Simulation summary

Task: estimate the MACE-MPA-0 (machine-learned potential) result for In1 Ni2 Ti1 (Fm3̄m).
Answer: V/N 14.4 A^3/atom

Task: estimate the MACE-MPA-0 (machine-learned potential) result for Mn1 P1 V1 (P4/nmm).
Answer: V/N 11.8 A^3/atom

Q: What does DFT-PBE give for ordered Hg₀.₅Zn₀.₅Te (P6₃mc)?
A: The V/N is 32.9 A^3/atom.

Task: estimate the PET-OMat-S (machine-learned potential) result for Al4 Cu2 Ni1 Pt1 (Pmmm) (ε_biax = -2% in the (001) plane).
Answer: V/N 13.3 A^3/atom

Measurements on Sn (I41/amd) find a volume of 27.05 Å³/atom (diffraction).
Task: estimate the DFT (LDA) result for Sn (Imma).
Answer: V/N 26.4 A^3/atom

Task: estimate the rigid-ion Morse (force field) result for ordered Ge₀.₂₅Sn₀.₂₅Si₀.₅O₂ (P3).
Answer: V/N 19.1 A^3/atom

Measurements on CdTe (F-43m) find a volume of 34.01 Å³/atom (diffraction).
Q: What does DFT-PBEsol give for wurtzite CdTe (P63mc)?
A: The V/N is 34.3 A^3/atom.

Q: What does PET-MAD-S 1.6 (machine-learned potential) give for Pt2GeSi (Pm)?
A: The V/N is 15.8 A^3/atom.

Q: What does DFT-PBE give for Co6 Ge6 Ta1 (P6/mmm) (-2% uniaxial strain parallel to [11̄00])?
A: The V/N is 12.9 A^3/atom.

Q: What does DFT-PBEsol give for Ag9 Au1 In2 (P4/mmm) (ε_biax = -2.4% in the (100) plane)?
A: The V/N is 17.1 A^3/atom.

As measured, unstrained ZnSe (P63mc) has a volume of 22.39 Å³/atom (diffraction).
Task: estimate the DFT-PBE result for wurtzite ZnSe (ε_biax = -2.4% in the (101̄0) plane).
Answer: V/N 23.0 A^3/atom

Task: estimate the PET-OMAD-S (machine-learned potential) result for zinc-blende GaBi.
Answer: V/N 31.6 A^3/atom

When unstrained Sc2Si2O7 (C2/m) is measured, the volume is 11.47 Å³/atom (diffraction).
Task: estimate the DFT-PBE result for thortveitite (Sc₂Si₂O₇) (C2/m) (ε_biax = +2% in the (001) plane).
Answer: V/N 12.0 A^3/atom

Experiment gives IrO2 (P42/mnm) a volume of 10.68 Å³/atom (diffraction).
Task: estimate the DFT-PBEsol result for fluorite IrO2 (Fm-3m) (remark: doubtful).
Answer: V/N 9.8 A^3/atom

Q: What does DFT-PBEsol give for Ir1 O4 Ti1 (Cmmm) (+2% uniaxial strain parallel to [001])?
A: The V/N is 10.6 A^3/atom.

Q: What does PET-OMAD-S+D3(BJ) (machine-learned potential) give for W2SeTe3 (P3m1)?
A: The V/N is 21.9 A^3/atom.

Q: What does PBE+D3(BJ) give for Cd1 O3 Sn1 (Cm)?
A: The V/N is 13.1 A^3/atom.

In experiments on unstrained La2O3 (Ia-3), the volume is 18.62 Å³/atom (diffraction).
Task: estimate the DFT-r2SCAN result for hexagonal La₂O₃ (P3̄m1) (ε_biax = -0.8% in the (0001) plane).
Answer: V/N 16.3 A^3/atom

Experimentally, unstrained Nb5Si3 (I4/mcm) has a volume of 15.91 Å³/atom (diffraction).
Q: What does DFT-PBEsol give for γ-Nb₅Si₃ (ε_biax = -2% in the (112̄0) plane)?
A: The V/N is 15.5 A^3/atom.

Task: estimate the PET-OMAD-S (machine-learned potential) result for ordered Hf₀.₇₅Zr₀.₂₅O₂ (Amm2) (-1% uniaxial strain parallel to [001]).
Answer: V/N 10.8 A^3/atom

Q: What does PET-OMat-S (machine-learned potential) give for Al1 In1 N3 Sc1 (I4mm)?
A: The V/N is 11.2 A^3/atom.

Q: What does DFT-PBE give for Au3Zn2 (R-3m)?
A: The V/N is 16.9 A^3/atom.

Task: estimate the r²SCAN+rVV10 result for ordered CdSe₀.₅Te₀.₅ (P3m1).
Answer: V/N 31.4 A^3/atom

Q: What does DFT-PBE give for Ga2PN (P-4m2)?
A: The V/N is 15.8 A^3/atom.

Measurements on B6 Ca1 Ni12 (R-3m) find a volume of 10.22 Å³/atom (diffraction).
Q: What does DFT-PBE give for B6 Ca1 Ni12 (R3̄m)?
A: The V/N is 10.1 A^3/atom.

Q: What does PET-MAD-S 1.6 (machine-learned potential) give for MgGeN2 (P3m1)?
A: The V/N is 12.0 A^3/atom.

In the lab, ErAuSn (F-43m) shows a volume of 24.02 Å³/atom (diffraction).
Task: estimate the SevenNet-0 (machine-learned potential) result for half-Heusler ErAuSn (F4̄3m).
Answer: V/N 25.2 A^3/atom

Q: What does DFT-PBEsol give for ordered In₀.₇₅Ga₀.₂₅N (P3m1)?
A: The V/N is 14.5 A^3/atom.

In the lab, Sb (Pm-3m) shows a volume of 31.55 Å³/atom (diffraction).
Task: estimate the DFT (LDA) result for Sb (Pm-3m).
Answer: V/N 28.4 A^3/atom

Q: What does rigid-ion Morse (force field) give for ordered Sn₀.₅Si₀.₅O₂ (Pmma) (under 3 GPa pressure)?
A: The V/N is 21.7 A^3/atom.

Task: estimate the GFN1-xTB (tight binding) result for ordered Ge₀.₁₂₅Si₀.₈₇₅ (P4̄3m) (ε_biax = -2.25% in the (001) plane).
Answer: V/N 21.8 A^3/atom

Task: estimate the MACE-MPA-0 (machine-learned potential) result for Hf1 O6 Pb2 Sn1 (P4mm).
Answer: V/N 14.4 A^3/atom